Simulation summary

[MACE-MPA-0 (machine-learned potential)] V2CSn [Ama2] (remark: without LO-TO splitting): ω_max(Γ) = 446 1/cm
[DFT-r2SCAN] Hg2Be3Se3Te2 [Cm], [010] axis strained uniaxially by +2%: hole conductivity effective mass (directional harmonic mean) = 0.427 m_e, energy difference ΔE with respect to the unstrained lattice = 2.024 meV atom⁻¹, σ_uniaxial (tensile > 0) = 1.366 GPa
[DFT-PBEsol] B2 NiMn [Pm-3m], +1% biaxial strain in the (001) plane, other dimensions held: M_orb for the most magnetic atomic species = 0.010 μB, energy difference ΔE with respect to the unstrained lattice = 2.277 meV atom⁻¹, mean biaxial stress (tension positive) = 3.218 GPa
[vdW-DF3-opt1] Pt2Ge3 [P-3m1]: cell volume per atom = 18 Å³/atom
[DFT-HSE06] K2Ti4O9 [C2/m], at 16 GPa: cell length a = 16.69 Å, b = 3.713 Å, c-axis length = 11.55 Å, volumetric mass density = 4.009 g/cc, mean distance to the closest neighbouring atom = 1.893 Å, d_min(Ti–first shell) = 1.679 Å [expt.: K2Ti4O9 (C2/m): a = 18.25, b = 3.79, c = 12.01 Å (on the paper's own axes)]
[DFT-r2SCAN] ordered Zr0.5Ti0.5Ag4 [C2/m]: average DOS within approximately ±0.2 eV of the Fermi level = 0.482 states/eV per atom, modulus of rigidity (Hill average) = 33.86 GPa, Young's modulus E in the Hill approximation = 92.16 GPa, νH = 0.361, longitudinal sound velocity vl (polycrystalline) = 4.052 km/s, S-wave velocity of the polycrystalline material = 1.891 km/s
[DFT-r2SCAN] SnCd3STe3 [P3m1], +1.6% (11-20) biaxial strain: energy difference ΔE with respect to the unstrained lattice = 2.226 meV atom⁻¹, mean biaxial stress (tension positive) = 0.730 GPa
[DFT (LDA)] Pb2AlNbO6 [Fm-3m]: cell volume per atom = 12 Å³/atom
[DFT-PBEsol] CaCo7O12 [Im-3] (remark: not the ground state; doubtful): average DOS within approximately ±0.4 eV of the Fermi level = 0.702 states/eV per atom, degree of spin polarisation around EF = -41.59 %, maximum spin magnetic moment on a single atom = 1.509 μB
[DFT-PBEsol] Al3NAs2 [Imm2]: cell volume per atom = 18 Å³/atom
[rSCAN] WC-type NbN, at 1.5 GPa (remark: doubtful: it includes the strain energy of another functional's geometry): ΔH relative to P63/mmc = -231.9 meV atom⁻¹
[GW (G0W0@PBE)] ordered Ga0.5Al0.5As [P-4m2]: computed minimum direct band gap = 1.794 eV
[rev-vdW-DF2] CaO4 [P2/m]: reflectivity at 589 nm = 10.40 %, real part of the complex refractive index at 589 nm = 0.544, k (589 nm) = 0.210, real part of the complex refractive index at 193 nm = 2.078, k (193 nm) = 0.577
[SevenNet-l3i5 (machine-learned potential)] ordered Cd0.2Hg0.4Zn0.4Te [R3m]: C44 = 12.28 GPa, νH = 0.328, longitudinal sound velocity vl (polycrystalline) = 2.963 km/s, S-wave velocity of the polycrystalline material = 1.499 km/s, Debye temperature ΘD from the average sound velocity = 154.7 K
[DFT-PBEsol] Ru4Pd5 [I4/mmm]: lowest zone-center optical phonon frequency (negative if imaginary) = 113.6 1/cm
[DFT-r2SCAN] HfWCSi [R3m], at 5 GPa (remark: doubtful: the average over energy may be far from the value at the Fermi level itself, and can even change the other way): average DOS within approximately ±0.2 eV of the Fermi level = 0.250 states/eV per atom